{"formula": "Bi3SbS6", "sg": "No. 6", "xc": "r2SCAN+rVV10", "E_hull (compound itself excluded from the hull) [meV atom⁻¹]": 29}
{"formula": "Ti10GaSb6", "sg": "P-31m", "case": "(10-10) surface", "xc": "r²SCAN", "surface energy [J m-2]": 1.24}
{"formula": "Ni9Zn2Ga6Al", "sg": "P1", "xc": "r²SCAN", "magnetization M [Bohr magnetons per atom]": 0.00}
{"formula": "Mg2Lu", "sg": "No. 63", "xc": "r²SCAN", "mass density [g/cm3]": 5.02, "E_hull (compound itself excluded from the hull) [meV atom⁻¹]": 29, "E_coh [eV/atom]": 2.60, "Fermi-level density of states [per eV per atom]": 0.55}
{"formula": "Mo9CoBa10O40", "sg": "No. 82", "xc": "r2SCAN+U", "remark": "the magnetic order is undecided", "maximum local magnetic moment [μB]": 0.53, "magnetisation μ0M [T]": 0.01, "energy gain of the FM state over the most stable alternative spin configuration [meV per magnetic atom]": 0.0}
{"formula": "Mg5O4Te", "sg": "No. 113", "xc": "r2SCAN+rVV10", "remark": "no self-trapped carrier was found", "self-trapping energy of the hole polaron [eV]": 0.00}
{"formula": "Rh2Y2Si", "sg": "No. 15", "xc": "r²SCAN", "elastic shear modulus [GPa]": 33, "modulus of elasticity [GPa]": 89}
{"formula": "Ga2MgTe2Se2", "sg": "No. 164", "xc": "r2SCAN+rVV10", "mass density [g/cm3]": 4.96, "E_coh [eV/atom]": 3.40}
{"formula": "Mg2Rb2SbAs", "sg": "No. 99", "xc": "r²SCAN", "magnetization M [Bohr magnetons per atom]": 0.00}
{"formula": "copper(II) tetracyanoborate", "sg": "No. 12", "xc": "r2SCAN+rVV10", "formation energy [eV/atom]": 0.32}
{"formula": "Mo15TiFeS31", "sg": "No. 1", "xc": "r²SCAN", "mass density [g/cm3]": 4.75, "E_hull (compound itself excluded from the hull) [meV atom⁻¹]": 61, "E_coh [eV/atom]": 4.79, "Fermi-level density of states [per eV per atom]": 0.09}
{"formula": "kesterite ZnCu2SiTe4", "xc": "HSE06", "computed Eg (direct) [eV]": 1.48, "experiment": "ZnCu2SiTe4 (stannite, I-42m): band gap 1.47 eV (300 K, direct)"}
{"formula": "crednerite MnCuO2", "xc": "r2SCAN+U", "computed energy gap [eV]": 0.75}
{"formula": "TaHfAlO6", "sg": "No. 60", "xc": "r²SCAN", "atomic volume [A^3/atom]": 10.8}
{"formula": "MgZr4O9", "sg": "I-4", "case": "(312) surface", "xc": "r²SCAN", "surface energy [J m-2]": 1.51}
{"formula": "InMn7Ag7NdF48", "sg": "No. 1", "xc": "r2SCAN+U", "formation energy [eV/atom]": -2.25}
{"formula": "BaSrZnGaPO3", "sg": "P4/nmm", "xc": "HSE06+D3", "atomic volume [A^3/atom]": 15.3}
{"formula": "NiTi11O24", "sg": "Pmmm", "case": "(001) surface", "xc": "r²SCAN", "adsorption energy for H2O bound to a cationic metal or metalloid centre [eV]": -1.28, "adsorption energy for NH3 bound to a cationic metal or metalloid centre [eV]": -1.13, "E_ads(H2O) − E_ads(NH3) on a metal or metalloid ion [eV]": -0.15}
{"formula": "K2Ba(O2)2", "sg": "C2/m", "xc": "HSE06", "formation energy [eV/atom]": -1.39}
{"formula": "MoWB", "sg": "No. 69", "xc": "r²SCAN", "formation energy [eV/atom]": -0.31}
{"formula": "bismuth oxide iodide", "sg": "No. 166", "xc": "r2SCAN+D4", "formation energy [eV/atom]": -0.96}
{"formula": "C7N2S2F5", "sg": "No. 15", "case": "H interstitial", "xc": "r2SCAN+rVV10, against HSE06's band edges", "deepest defect transition level, from the nearer of the VBM and CBM [eV]": 0.17, "EC − ED [eV]": 1.65, "energy of the defect's acceptor level (E_VBM = 0) [eV]": 0.17, "H⁺ interstitial formation energy at the valence band edge [eV]": 0.66}
{"formula": "SrNaTeF", "sg": "No. 129", "xc": "r2SCAN+rVV10", "magnetization M [Bohr magnetons per atom]": 0.00}
{"formula": "Co3NbTa2Si3", "sg": "No. 62", "case": "(001)-oriented surface, spin polarisation off", "xc": "r²SCAN", "surface energy [J m-2]": 3.10}
{"formula": "ZrVZn4", "sg": "P63mc", "case": "(10-10) surface", "xc": "r²SCAN", "surface energy [J m-2]": 1.74}
{"formula": "half-Heusler TiPtGe", "sg": "F-43m", "xc": "r2SCAN+rVV10", "mass density [g/cm3]": 10.05, "E_hull (compound itself excluded from the hull) [meV atom⁻¹]": -211, "E_coh [eV/atom]": 5.99}
{"formula": "V4SrO8", "sg": "No. 12", "case": "(001)-oriented surface", "xc": "r2SCAN+U", "H adsorption energy at an anion site [eV]": -0.40}
{"formula": "PdZrAs", "sg": "No. 59", "xc": "r²SCAN", "atomic volume [A^3/atom]": 17.2, "experiment": "volume 16.72 Å³/atom (diffraction)"}
{"formula": "NaAs", "sg": "No. 14", "case": "(101)-oriented surface", "xc": "r2SCAN+rVV10", "surface energy [J m-2]": 0.39}
{"formula": "AgBa2Na3Te4", "sg": "No. 164", "xc": "r2SCAN+rVV10", "elastic shear modulus [GPa]": 14, "modulus of elasticity [GPa]": 37}
{"formula": "Ir8Ag3Sr9O36", "sg": "No. 146", "xc": "r²SCAN", "maximum local magnetic moment [μB]": 1.05, "magnetisation μ0M [T]": 0.04}
{"formula": "Mo2InCuO8", "sg": "No. 2", "xc": "r²SCAN", "ion-clamped dielectric constant (r²SCAN)": 3.54}